Computed values

With r2SCAN meta-GGA, we obtain for trigonal MgZn$_{2}$Te$_{3}$ (space group P3m1, trigonal) a polycrystalline shear modulus in the Voigt-Reuss-Hill approximation of 19.78 GPa, a Hill-averaged Young's modulus of 51.71 GPa, an elastic tensor component C$_{11}$ of 75.55 GPa, an elastic tensor component C$_{12}$ of 30.49 GPa and an elastic tensor component C$_{13}$ of 26.58 GPa.

Measurements on Ir (Fm-3m) find a shear modulus of 214 GPa, a Young's modulus of 515 GPa (fcc), a C11 of 580 GPa (fcc, 298 K), a C12 of 242 GPa (single crystal, 300 K) and a C44 of 270 GPa (0 K). Calculations on fcc Ir (space group Fm-3m) with PET-OMat-S (machine-learned potential) yield a polycrystalline shear modulus in the Voigt-Reuss-Hill approximation of 214.3 GPa, a Hill-averaged Young's modulus of 529.8 GPa, an elastic tensor component C$_{11}$ of 558.3 GPa, an elastic tensor component C$_{12}$ of 222.5 GPa and an elastic tensor component C$_{44}$ of 252.3 GPa.

Calculations on rhombohedral InGa$_{5}$As$_{6}$ (space group R3, rhombohedral) with SevenNet-0 (machine-learned potential) yield a polycrystalline shear modulus in the Voigt-Reuss-Hill approximation of 24.39 GPa, a Hill-averaged Young's modulus of 63.62 GPa, an elastic tensor component C$_{11}$ of 86.13 GPa, an elastic tensor component C$_{12}$ of 39.73 GPa, an elastic tensor component C$_{13}$ of 33.23 GPa and an elastic tensor component C$_{33}$ of 103.3 GPa.

With EAM (force field), we obtain for Co3Cu (space group C2/m) a polycrystalline shear modulus in the Voigt-Reuss-Hill approximation of 62.05 GPa, a Hill-averaged Young's modulus of 165.5 GPa, a ν$_{VRH}$ of 0.334, a longitudinal sound velocity v$_{l}$ (polycrystalline) of 5.303 km s⁻¹, a transverse wave speed c$_{T}$ in a polycrystalline solid of 2.651 km s⁻¹ and a Debye temperature derived from elastic moduli of 394.5 K.

Calculations on orthorhombic SnPtS$_{3}$Se (space group Ima2, orthorhombic) with SevenNet-0 (machine-learned potential) yield a polycrystalline shear modulus in the Voigt-Reuss-Hill approximation of 13.44 GPa, a Hill-averaged Young's modulus of 34.40 GPa, a ν$_{VRH}$ of 0.280, a longitudinal sound velocity v$_{l}$ (polycrystalline) of 2.791 km s⁻¹, a transverse wave speed c$_{T}$ in a polycrystalline solid of 1.543 km s⁻¹ and a Debye temperature derived from elastic moduli of 177.5 K.

With PET-MAD-S 1.6+D3(BJ) (machine-learned potential), we obtain for hexagonal InTe (space group P$\bar{6}$m2, hexagonal) a polycrystalline shear modulus in the Voigt-Reuss-Hill approximation of 14.11 GPa, a Hill-averaged Young's modulus of 35.75 GPa, an elastic tensor component C$_{11}$ of 56.12 GPa, an elastic tensor component C$_{12}$ of 19.23 GPa, an elastic tensor component C$_{13}$ of 11.83 GPa and an elastic tensor component C$_{33}$ of 38.22 GPa.

Calculations on trigonal CdZn$_{2}$S$_{2}$Te (space group P3m1, trigonal) with PET-OMat-S (machine-learned potential) yield a polycrystalline shear modulus in the Voigt-Reuss-Hill approximation of 20.51 GPa, a Hill-averaged Young's modulus of 54.16 GPa, an elastic tensor component C$_{11}$ of 75.18 GPa, an elastic tensor component C$_{12}$ of 34.95 GPa, an elastic tensor component C$_{13}$ of 32.92 GPa and an elastic tensor component C$_{33}$ of 102.8 GPa.

With r2SCAN meta-GGA, we obtain for monoclinic ZnSnO$_{3}$ (space group C2/m, monoclinic) a polycrystalline shear modulus in the Voigt-Reuss-Hill approximation of 50.78 GPa, a Hill-averaged Young's modulus of 135.8 GPa, a ν$_{VRH}$ of 0.337, a longitudinal sound velocity v$_{l}$ (polycrystalline) of 5.721 km s⁻¹ and a transverse wave speed c$_{T}$ in a polycrystalline solid of 2.835 km s⁻¹.

With SevenNet-l3i5 (machine-learned potential), we obtain for tetragonal Nb$_{2}$VCN$_{2}$ (space group I4mm, tetragonal) a polycrystalline shear modulus in the Voigt-Reuss-Hill approximation of 115.7 GPa, a Hill-averaged Young's modulus of 302.6 GPa, an elastic tensor component C$_{11}$ of 414.7 GPa, an elastic tensor component C$_{12}$ of 232.9 GPa, an elastic tensor component C$_{13}$ of 129.2 GPa and an elastic tensor component C$_{33}$ of 550.2 GPa.

With MACE-MPA-0 (machine-learned potential), we obtain for cubic Al$_{2}$Ni (space group Fm$\bar{3}$m, cubic) a polycrystalline shear modulus in the Voigt-Reuss-Hill approximation of 51.58 GPa, a Hill-averaged Young's modulus of 133.5 GPa, an elastic tensor component C$_{11}$ of 171.6 GPa, an elastic tensor component C$_{12}$ of 76.06 GPa, an elastic tensor component C$_{44}$ of 54.30 GPa and a ν$_{VRH}$ of 0.294.

Experimentally, NbO2 (tetragonal, I41/a) has a shear modulus of 97.19 GPa (296 K, Hill average from single-crystal constants, ultrasonic pulse). Calculations on rutile NbO$_{2}$ (space group P4$_{2}$/mnm, tetragonal) with MACE-MPA-0 (machine-learned potential) yield a polycrystalline shear modulus in the Voigt-Reuss-Hill approximation of 72.56 GPa, a Hill-averaged Young's modulus of 197.0 GPa, an elastic tensor component C$_{11}$ of 298.5 GPa, an elastic tensor component C$_{12}$ of 209.3 GPa, an elastic tensor component C$_{13}$ of 190.9 GPa and an elastic tensor component C$_{33}$ of 292.6 GPa.

With DFT (PBE), we obtain for trigonal Al$_{3}$PAsSb (space group P3m1, trigonal) a polycrystalline shear modulus in the Voigt-Reuss-Hill approximation of 36.92 GPa, a Hill-averaged Young's modulus of 92.72 GPa, an elastic tensor component C$_{11}$ of 117.7 GPa, an elastic tensor component C$_{12}$ of 37.52 GPa and an elastic tensor component C$_{13}$ of 32.12 GPa.

Calculations on orthorhombic Ni$_{5}$CuBi$_{2}$ (space group Amm2, orthorhombic) with MACE-MPA-0 (machine-learned potential) yield a polycrystalline shear modulus in the Voigt-Reuss-Hill approximation of 21.60 GPa and a Hill-averaged Young's modulus of 60.43 GPa.

With PET-OMat-S (machine-learned potential), we obtain for BaCaSb4 (space group Pm) a polycrystalline shear modulus in the Voigt-Reuss-Hill approximation of 17.55 GPa and a Hill-averaged Young's modulus of 44.38 GPa.

Calculations on FeSi-type OsSi (space group P213) with PET-OMat-S (machine-learned potential) yield a polycrystalline shear modulus in the Voigt-Reuss-Hill approximation of 67.17 GPa, a Hill-averaged Young's modulus of 181.7 GPa, an elastic tensor component C$_{11}$ of 233.2 GPa, an elastic tensor component C$_{12}$ of 191.8 GPa, an elastic tensor component C$_{44}$ of 139.6 GPa and a ν$_{VRH}$ of 0.353.

Experimentally, CrNbO4 (alloy, P42/mnm) has a shear modulus of 100 GPa and a Young's modulus of 253 GPa. Calculations on orthorhombic CrNbO$_{4}$ (space group Cmmm, orthorhombic) with MACE-MPA-0 (machine-learned potential) yield a polycrystalline shear modulus in the Voigt-Reuss-Hill approximation of 90.36 GPa, a Hill-averaged Young's modulus of 237.1 GPa, a ν$_{VRH}$ of 0.312, a longitudinal sound velocity v$_{l}$ (polycrystalline) of 8.056 km s⁻¹, a transverse wave speed c$_{T}$ in a polycrystalline solid of 4.211 km s⁻¹ and a Debye temperature derived from elastic moduli of 624.2 K.